First-principles data

compound  symmetry  case  method  remark  result  expt.
YSc4N5  R-3m  -  PET-OMAD-S (machine-learned potential)  -  ΔH<sub>f</sub> -2.03 eV per atom  -
HfVSe4  P-3m1  -  LDA  -  D(E) averaged from about 0.2 eV below to about 0.2 eV above E<sub>F</sub> 0.431 states/eV per atom; spin polarization around the Fermi energy 34.86 %; largest on-site spin moment 0.973 Bohr magnetons  -
In6PAs3Sb2  P3m1  -2.4% biaxial strain in the (0001) plane  PBE  doubtful  E<sub>strain</sub> 6.994 meV atom⁻¹  -
Ga3 In1 S2 Se2  P3m1  biaxially strained by +3.6% in the (0001) plane  HSEsol  -  calculated band gap E<sub>g</sub> 0.94 eV  -
Ag1 F3 Rb1  Pm-3m  Cmmm symmetry prior to relaxation  PBE  -  ΔE (vs. Pm-3m phase) 0.27 meV atom⁻¹; Voigt-Reuss-Hill Poisson ratio ν<sub>VRH</sub> 0.338; speed of sound (longitudinal, polycrystalline) 4.198 km s⁻¹; transverse sound velocity v<sub>t</sub> of the polycrystalline aggregate 2.075 km s⁻¹; Θ<sub>D</sub> (elastic) 266.6 K  -
Cd2 Cl3 I5 Mg2  -  2D form, biaxial strain ε<sub>∥</sub> = +4%  LAK  -  ionization potential 6.64 eV  -
tungstenite (tungsten disulfide)  P6<sub>3</sub>/mmc  -  GFN1-xTB (tight binding)  doubtful  electron effective mass 0.87 m0  -
ordered Hg<sub>0.5</sub>Zn<sub>0.5</sub>Se  P6<sub>3</sub>mc  -  SevenNet-l3i5+D3(BJ) (machine-learned potential)  -  bulk modulus B<sub>0</sub> 52 GPa  -
Cd1 O8 Sc4 Zn1  F-43m  -  MACE-MPA-0 (machine-learned potential)  -  mean atomic volume 12.8 Å³ per atom  -
wurtzite indium antimonide  -  -  vdW-DF-C09  -  bulk modulus B<sub>0</sub> 43 GPa  InSb (zincblende, F-43m): bulk modulus = 46 GPa
Mo1 Re1 S2 Te2  P-6m2  -  MS2  -  D(E) averaged from about 0.2 eV below to about 0.2 eV above E<sub>F</sub> 0.429 states/eV per atom  -
Al1 In2 N3  Cc  -  HSE06  -  calculated smallest direct gap 1.790 eV  -
Ag1 Sc1 Sn1  P-62m  -  PET-OMAD-S (machine-learned potential)  -  ΔH<sub>f</sub> -0.53 eV per atom  -
ZrNbCN  P4/mmm  -  MS2  -  ΔH<sub>f</sub> -1.03 eV per atom  -
Ge2 Mn2 Se3 Te1  Pm  -  rev-vdW-DF2  -  D(E) averaged from about 0.2 eV below to about 0.2 eV above E<sub>F</sub> 0.279 states/eV per atom; spin polarization around the Fermi energy -15.90 %; largest on-site spin moment 4.258 Bohr magnetons  -
KYNb2O6  P4/mmm  -  MACE-MPA-0 (machine-learned potential)  -  mean atomic volume 13.2 Å³ per atom  -
Sc3RuC4  Immm  -3% biaxial strain in the (001) plane  PBEsol  -  a-axis length 3.184 Å; cell parameter along the b axis 4.331 Å; unit-cell edge length c 12.49 Å; volumetric mass density 5.476 g/cm³; average nearest-neighbor distance ⟨d<sub>NN</sub>⟩ 1.848 Å; distance from carbon to the closest atom in its first coordination shell 1.412 Å  Sc3RuC4 (Immm): a = 3.311, b = 4.489, c = 12.385 Å (293 K, diffraction, on the paper's own axes)
Ge2 N2 O1  Cmc2<sub>1</sub>  +1.2% [001] uniaxial strain  PBE  -  a-axis length 9.414 Å; cell parameter along the b axis 5.834 Å; unit-cell edge length c 5.242 Å; volumetric mass density 4.367 g/cm³; average nearest-neighbor distance ⟨d<sub>NN</sub>⟩ 1.808 Å; distance from germanium to the closest atom in its first coordination shell 1.781 Å  Ge2 N2 O1 (Cmc21): a = 9.312, b = 5.755, c = 5.105 Å (diffraction, on the paper's own axes)
N3 Sc2 Y1  C2/m  +1.5% biaxial strain in (001), no Poisson relaxation  PBE0  -  calculated band gap E<sub>g</sub> 1.61 eV  -
ordered In<sub>0.25</sub>Ga<sub>0.75</sub>N  P-4m2  biaxially strained by +1.2% in the (001) plane  PBEsol  -  a-axis length 3.295 Å; unit-cell edge length c 9.163 Å; volumetric mass density 6.345 g/cm³; average nearest-neighbor distance ⟨d<sub>NN</sub>⟩ 1.986 Å; distance from nitrogen to the closest atom in its first coordination shell 1.963 Å; maximum distance from N to its first-shell neighbors 2.135 Å  -
TiTaAl4  Amm2  +2% biaxial strain in the (010) plane, other dimensions held  PBE  -  average nearest-neighbor distance ⟨d<sub>NN</sub>⟩ 2.758 Å; distance from tantalum to the closest atom in its first coordination shell 2.767 Å; maximum distance from Ta to its first-shell neighbors 3.080 Å  -
BaAlBO3F2  P-62c  -1.5% uniaxial strain along [0001]  PET-OMAD-S+D3(BJ) (machine-learned potential)  -  E<sub>strain</sub> 0.761 meV atom⁻¹; uniaxial stress (tension positive) -1.423 GPa  -
Ge2 Pd1 Pt2 Ru1 Si2  Pm  -  PBE  doubtful: it includes the strain energy of another functional's geometry  ΔH<sub>f</sub> -0.52 eV per atom  -
B3NPAs  Cm  -  GFN1-xTB (tight binding)  -  electron effective mass 0.38 m0  -
Sb2 Sn2 Te5  P-1  P-1 ordering, 50% unlike pairs  PET-MAD-S 1.6 (machine-learned potential)  -  transverse sound velocity v<sub>t</sub> of the polycrystalline aggregate 1.748 km s⁻¹; Θ<sub>D</sub> (elastic) 176.9 K  -
Mg4 O7 Zn3  R-3m  R-3m ordering, 43% unlike pairs  MACE-MPA-0 (machine-learned potential)  -  min. optical phonon freq. at Γ (imag. as negative) 66.53 cm⁻¹  -
Mo1 N2 Ti1  R-3m  -  PBE  -  min. optical phonon freq. at Γ (imag. as negative) 124.5 cm⁻¹  -
Al1 O6 Sc1 Y2  R-3  -  PBEsol  -  directional harmonic mean hole mass ⟨1/m<sub>h</sub>*⟩⁻¹ 0.969 m0  -
Mg2CdZnSe4  Pm  -  PBE  -  a-axis length 6.912 Å; cell parameter along the b axis 4.228 Å; unit-cell edge length c 7.324 Å; volumetric mass density 4.207 g/cm³; average nearest-neighbor distance ⟨d<sub>NN</sub>⟩ 2.551 Å; lattice angle β of the conventional cell 90.03 degrees  -
cubic strontium zirconate  -  -  HSE06@PBE  -  calculated band gap E<sub>g</sub> 5.18 eV  -
Fe1 La1 Sn2  Cmcm  -  PBE  -  largest on-site spin moment 2.070 Bohr magnetons  -
Hg1 Se1 Te1 Zn1  P3m1  -  PW91+U  -  mean atomic volume 29.8 Å³ per atom  -